formula & symmetry & case & method & remark & result & lab value \\
\hline
Pd$_{3}$V & P6$_{3}$/mmc & - & DFT (r2SCAN) & - & a 5.473 Å; unit cell dimension c 4.458 Å; density 10.63 g/cm³; mean NN distance 2.703 Å & - \\
Au$_{8}$Pd$_{3}$ & C2/m & - & SevenNet-0 (machine-learned potential) & - & E$_{form}$ -0.1 eV/atom & - \\
α-GeSe & Pnma & at 2 GPa & rev-vdW-DF2 & - & volume 22 Å^3/atom & GeSe (Pnma) at ambient pressure: volume = 22.91 Å³/atom (diffraction) \\
Ru$_{8}$W & I4/mmm & - & MACE-MPA-0 (machine-learned potential) & - & compression modulus 330 GPa & - \\
BaLa2Ir & R-3m & +1% biaxial strain in the (0001) plane & DFT (PBEsol) & doubtful & average electron speed at the Fermi level 2.942 10⁵ m/s & - \\
AlGa$_{4}$InN$_{6}$ & P3 & -1.5% uniaxial strain along [0001] & GFN1-xTB (tight binding) & - & E$_{strain}$ 1.529 meV atom⁻¹; stress along the uniaxial loading direction (positive for tension) -2.488 GPa & - \\
GeSnC & F222 & - & DFT (r2SCAN) & - & energy relative to the I41md ordering 5.044 meV atom⁻¹ & - \\
AgSr$_{5}$ & P4/mmm & +1% biaxial strain in the (100) plane & DFT (LDA) & - & N(E) within ~0.2 eV of E$_{F}$ 0.755 states/eV per atom; E$_{strain}$ 1.409 meV atom⁻¹; ⟨σ$_{∥}$⟩ (tension positive) 0.555 GPa & - \\